Computed values

When the neutral v_In defect (next to 1 As and 3 Sb) in ordered InP0.4As0.2Sb0.4 (space group Cm) (30-atom cell) is calculated with PBEsol (remark: doubtful: the moment doesn't fit the electron count, so bands are partly filled on this k-mesh), the net spin moment of the cell is 0.536 μB and the largest spin moment on one atom is 0.060 μB.

We ran r2SCAN+rVV10 on the neutral Pd_S defect in Pd4S (tetrapalladium sulfide) (space group P-421c) (40-atom cell) and found that its density of states within about 0.4 eV of the Fermi level is 0.640 states/eV per atom.

We ran PBEsol on the ordered Hf0.5Zr0.5O2 (010) surface (space group P21/m) (5.4 Å film) and found that its ionization potential is 5.84 eV.

When Cs4SnTe3S (space group R3m) is calculated with PBEsol, the mean electron effective mass is 1.44 electron masses.

When cubic barium tin oxide (space group Pm-3m) is calculated with HSE03, the computed band gap is 2.78 eV. In the lab, it shows a band gap of 3.15 eV (powder, diffuse reflectance).

We ran PBE on the (11-20) surface of Nb3VC2N2 (space group P-6m2) (3.6 Å film) and found that its mean distance to the nearest neighbour is 1.997 Å, its distance between the film's outermost nuclei is 2.527 Å and its shortest distance between two atoms is 1.940 Å.

We ran r2SCAN on the cinnabar-type mercuric selenide (10-10) surface (9.8 Å film) and found that its surface energy is 0.33 J/m².

When a (001)-cut slab of Nb3Au2 (about 8 Å thick) is calculated with PW91, the computed band gap is 0.00 eV.

We ran r2SCAN on the Br_S defect (site 2 of 2) in α-sodium disulfide (space group P-62m) (5.56% Br) (remark: doubtful) and found that its net spin moment of the cell is 0.037 μB and its largest spin moment on one atom is 0.005 μB.

When the ordered MgS0.5Se0.5 (110) surface (space group P4/mmm) (13.3 Å film) is calculated with LDA (remark: doubtful: it includes the strain energy of another functional's geometry), the surface energy is 0.56 J/m².

We ran PBE+D3(BJ) on the neutral v_In defect (site 3 of 3) in ordered In0.75Ga0.25Se (space group P3m1) (32-atom cell, from the pure elements) and found that its formation energy is 2.54 eV.

When the LuAl3 (0001) surface (space group P63/mmc) (6.9 Å film) is calculated with BLYP (remark: doubtful: it includes the strain energy of another functional's geometry), the surface energy is 0.79 J/m².

We ran HSE06 on the (10-11) surface of trigonal Te (space group P3121) (17.9 Å film) and found that its work function is 5.38 eV. When Te (P3121) is measured, the work function is 4.95 eV.

We ran PBEsol on the (010) surface of Pt2GeSi (space group Pmc21) (18.1 Å film) and found that its work function is 4.69 eV.

We ran LDA on the CeRhAs (010) surface (space group Pnma) (8.6 Å film) and found that its ionization potential is 4.01 eV.

When Ti2TaPd3Ge3 (space group Amm2) is calculated with PBEsol, the lattice constant a is 3.736 Å, the lattice constant b is 11.27 Å, the lattice constant c is 6.552 Å, the density is 9.794 g/cm³, the mean distance to the nearest neighbour is 2.539 Å and the mean distance from Pd to its 4 nearest neighbours is 2.488 Å.

We ran PBE on Mg3ZnO4 (space group Pm-3m) and found that its static dielectric constant is 13.8.

We ran r2SCAN on the (111) surface of delta-TiH2 (space group Fm-3m) (7.7 Å film) and found that its work function is 4.09 eV.

We ran PBE+D3(BJ) on ordered Cd0.75Zn0.25Se (space group P-43m) (remark: doubtful: it includes the strain energy of another functional's geometry) and found that its formation energy is -0.57 eV per atom.

When the ordered Hg0.5Zn0.5S (10-10) surface (space group P63mc) (10.2 Å film) is calculated with r2SCAN, the surface energy is 0.35 J/m².

When zircon-type ScAsO4 (space group I41/amd) is calculated with MACE-MPA-0 (machine-learned potential), the volume is 12.1 Å³ per atom.

We ran LDA on AlGaB3N2P3 (space group Cm) and found that its formation energy is -0.38 eV per atom.

When the (001) face of Na3PS4 (sodium thiophosphate) (space group I-43m) (10.4 Å film) is calculated with PET-OMat-S+D3(BJ) (machine-learned potential), the surface energy is 0.48 J/m².

We ran LDA on the NbWC (11-20) surface (space group P3m1) (6.2 Å film) (remark: doubtful: it includes the strain energy of another functional's geometry) and found that its surface energy is 3.93 J/m².

When a nanosheet of PbBr2 (lead dibromide) (space group P-3m1) (2 layers) is calculated with PBE, the ionization potential is 6.89 eV.

We ran PBE on a neutral Al-on-Ru antisite in Ru2RhNiAl4 (space group R-3m) (32-atom cell, from the pure elements) and found that its formation energy is 1.79 eV.

When the PdZnAl4 (11-20) surface (space group R-3m) (8.3 Å film) is calculated with r2SCAN, the density of states within about 0.2 eV of the Fermi level is 0.415 states/eV per atom.

We ran PBE on zinc-blende GaAs (space group F-43m) and found that its lattice constant a is 5.768 Å, its density is 5.007 g/cm³, its mean distance to the nearest neighbour is 2.498 Å and its shortest distance between two atoms is 2.498 Å. Experiment gives it a = 5.654 Å (zinc blende, 300 K) and a density of 5.32 g/cm³ (zincblende, 300 K).

We ran AM05 on the (010) surface of PtPdGe2 (space group Pmc21) (12.3 Å film) (remark: doubtful: it includes the strain energy of another functional's geometry) and found that its surface energy is 1.87 J/m².

We ran MACE-MPA-0+D3(BJ) (machine-learned potential) on MgTa2O6 (magnesium tantalate) (space group Amm2) and found that its volume is 17.2 Å³ per atom. Experimentally, MgTa2O6 (P42/mnm) has a volume of 11.38 Å³/atom (diffraction).

When ordered Cd0.5Zn0.5Te (space group P-4m2) is calculated with PBE, the volume is 32.8 Å³ per atom.

When a neutral Al-on-As antisite (site 1 of 3) in Al3PAs2 (space group C222) (24-atom cell) is calculated with PBE, the computed gap between filled and empty levels is 0.000 eV.